Computed values

crystal	symmetry	lab value	functional	remark	bulk-to-shear modulus ratio	compressional wave velocity [km/s]	sound velocity v_T (shear mode) [km/s]	average sound speed v_avg [km/s]	T_D [K]	glass limit of κ_lat [W/(m·K)]
triclinic AgCu3In4Te8	P1	-	r2SCAN+rVV10	-	2.60	3.55	1.79	2.01	191	0.40
cubic LaYAgAu	F-43m	-	DFT (r2SCAN)	metallic, and in good metals electrons carry most of the heat	3.76	3.36	1.49	1.68	170	0.41
Ba2Rh2In	C2/c	-	DFT (r2SCAN)	metallic, and in good metals electrons carry most of the heat	2.77	3.30	1.63	1.83	181	0.41
monoclinic Cu2ZrTeSeS	C2/m	-	DFT (r2SCAN)	-	2.12	3.59	1.93	2.16	226	0.51
orthorhombic BaAg2SnSe4	I222	longitudinal speed of sound 2736 m/s, or 2.736 km/s, transverse speed of sound 1444 m/s, Debye temperature 160 K (polycrystal, calorimetric, Cp/T against T^2)	r2SCAN+rVV10	-	2.46	3.12	1.60	1.80	176	0.38
orthorhombic HfTiZnN	Cmcm	-	DFT (r2SCAN)	metallic, and in good metals electrons carry most of the heat	1.48	5.88	3.50	3.88	483	1.3
monoclinic BaSiSe3	C2/m	-	r2SCAN+rVV10	-	2.25	3.30	1.74	1.95	190	0.41
tetragonal La14AlBi	P4/mmm	-	DFT (r2SCAN)	metallic, and in good metals electrons carry most of the heat	1.45	2.96	1.78	1.96	179	0.34
Y5Mg4Au	P4/mmm	-	DFT (r2SCAN)	metallic, and in good metals electrons carry most of the heat	1.89	4.32	2.41	2.68	267	0.57
CsCl-type LuRh	-	-	DFT (r2SCAN)	metallic, and in good metals electrons carry most of the heat	2.41	4.10	2.12	2.37	267	0.66
Nb2Mo2C3	C2/m	-	DFT (r2SCAN)	metallic, and in good metals electrons carry most of the heat	1.85	6.98	3.92	4.36	565	1.6
orthorhombic Ca2GeO4	Fddd	-	DFT (r2SCAN)	-	2.26	6.60	3.49	3.90	482	1.3
monoclinic La4NiIr	C2/m	-	DFT (r2SCAN)	metallic, and in good metals electrons carry most of the heat	2.18	2.37	1.27	1.42	132	0.27
Sr2CuAsP	Pmmn	-	r2SCAN+rVV10	metallic, and in good metals electrons carry most of the heat	2.07	4.44	2.41	2.69	273	0.60
trigonal CaMgIr2Ga2	P-3m1	-	DFT (r2SCAN)	metallic, and in good metals electrons carry most of the heat	1.88	4.14	2.31	2.57	291	0.70
tetragonal CaRhBi2	P4/nmm	-	r2SCAN+rVV10	metallic, and in good metals electrons carry most of the heat	2.02	3.11	1.70	1.89	192	0.42
ScPd2Pt5	I4/mmm	-	DFT (r2SCAN)	metallic, and in good metals electrons carry most of the heat	2.85	4.39	2.15	2.41	288	0.78
tetragonal Zr4NbNi4P4	I4/m	-	DFT (r2SCAN)	metallic, and in good metals electrons carry most of the heat	1.84	6.69	3.76	4.18	510	1.3
hexagonal Zr3RhAl3Si2	P-62m	-	DFT (r2SCAN)	metallic, and in good metals electrons carry most of the heat	2.01	6.57	3.59	4.01	466	1.2
LiCo2P3O10	P21/m	-	r2SCAN+U	-	2.10	7.20	3.88	4.34	583	1.7
Ca2MgPt4Ga3	P-4m2	-	DFT (r2SCAN)	metallic, and in good metals electrons carry most of the heat	3.09	4.05	1.93	2.17	243	0.62
orthorhombic Sm(OH)2Cl	Pnma	-	DFT (r2SCAN)	-	1.85	4.30	2.41	2.68	345	0.95
monoclinic Ni2RhBi4	C2/m	-	DFT (r2SCAN)	metallic, and in good metals electrons carry most of the heat	2.16	3.43	1.83	2.05	217	0.50
tetragonal Y2Cu4AlGe3	P-4m2	-	DFT (r2SCAN)	metallic, and in good metals electrons carry most of the heat	1.93	5.26	2.91	3.25	379	0.95